How well do first-principles methods describe cadmium dolomite (CdMgC2O6)?

Lattice constant c: measured: 15.641 Å (dolomite type) | calculated: PBEsol 15.47 Å; r²SCAN 15.54 Å; PBE 15.85 Å
Lattice constant a: measured: 4.782 Å (powder XRD); 4.779 Å (295 K, powder XRD); 4.777 Å (diffraction) | calculated: PBEsol 4.802 Å; PBE 4.846 Å; r²SCAN 4.795 Å
Volume: measured: 10.30 Å³/atom (diffraction) | calculated: WC 10.34 Å³/atom; PBEsol 10.3 Å³/atom; MACE-MPA-0+D3(BJ) (machine-learned potential) 10.54 Å³/atom; MACE-MPA-0 (machine-learned potential) 10.74 Å³/atom; BLYP 11.01 Å³/atom; PET-OMAD-S (machine-learned potential) 10.3 Å³/atom; HSEsol 10.11 Å³/atom; PBE 10.74 Å³/atom; OFR2 10.26 Å³/atom; SevenNet-0 (machine-learned potential) 10.71 Å³/atom; PET-MAD-S 1.6 (machine-learned potential) 10.29 Å³/atom; HSE06 10.39 Å³/atom; LDA 9.884 Å³/atom; r²SCAN 10.3 Å³/atom